Task: estimate the GW (G₀W₀@PBE) result for titanium dioxide(B) in C2/m, #12.
Answer: computed smallest valence-to-conduction band gap at the same k-point 4.639 eV
In experiments on TiO2 (anatase, I41/amd), the smallest direct gap is 3.98 eV (experiment quoted from earlier work).

Q: What does PBE0 give for trigonal BeZn2SSe2 in P3m1, #156?
A: The computed band gap is 3.73 eV.

Task: estimate the PBE result for cubic perovskite strontium manganite (remark: not the ground state).
Answer: shear modulus (VRH average) 101.2 GPa, Young's modulus (Voigt–Reuss–Hill average) 251.5 GPa, elastic modulus C11 280.2 GPa, elastic modulus C12 104.9 GPa, elastic modulus C44 111.3 GPa and largest on-site spin moment 2.425 μB
When it is measured, the ordered moment is 2.6 μB (cubic perovskite, for Mn).

Task: estimate the PBEsol result for monoclinic Ga2Al2GeO8 in C2/m, #12 (6 GPa).
Answer: directionally averaged hole effective mass (harmonic mean) 2.610 m0

Q: What does r2SCAN give for PbSi5N8 in R-3m (+4.5% biaxial strain in the (0001) plane, other dimensions held) (remark: doubtful)?
A: The mean high-frequency relative permittivity is 6.226.

Task: estimate the PBEsol result for monoclinic lanthanum scandium indium oxide La2ScInO6 in P2_1/c, #14.
Answer: min. In–1NN distance 2.162 angstrom and maximum first-shell In–neighbour separation r_max 2.176 angstrom

Task: estimate the PBEsol result for rock-salt silicon carbide.
Answer: DOS within ~0.2 eV of EF 0.138 states/eV per atom and energy difference ΔE with respect to the P3m1 phase 656.0 meV/atom

Task: estimate the PBEsol result for orthorhombic ordered PtGe0.5Si0.5 in Pmn2_1, #31.
Answer: mass per unit volume 13.09 g cm⁻³, average nearest-neighbour interatomic distance 2.460 angstrom, lattice parameter a 3.639 angstrom, b lattice parameter 5.708 angstrom, c lattice constant 5.994 angstrom and mean distance between the platinum site and the 10 closest atoms 2.704 angstrom

Q: What does r2SCAN give for orthorhombic MnWCoNi intermetallic in Fmmm, #69 (under biaxial strain of +1.5% in the (001) plane)?
A: The cell volume per atom is 11.9 Å^3/atom.

Q: What does PW91 give for InLiO in P4/mmm (at 5 GPa)?
A: The cell volume per atom is 13.0 Å^3/atom.

Task: estimate the PBE result for orthorhombic Mn5GeSi2 in Amm2, #38.
Answer: total magnetic moment per atom 1.51 μB per atom

Task: estimate the LAK result for RuNi6Al in P4/mmm (+1.6% uniaxial strain along [110]).
Answer: total magnetic moment per atom 0.76 μB per atom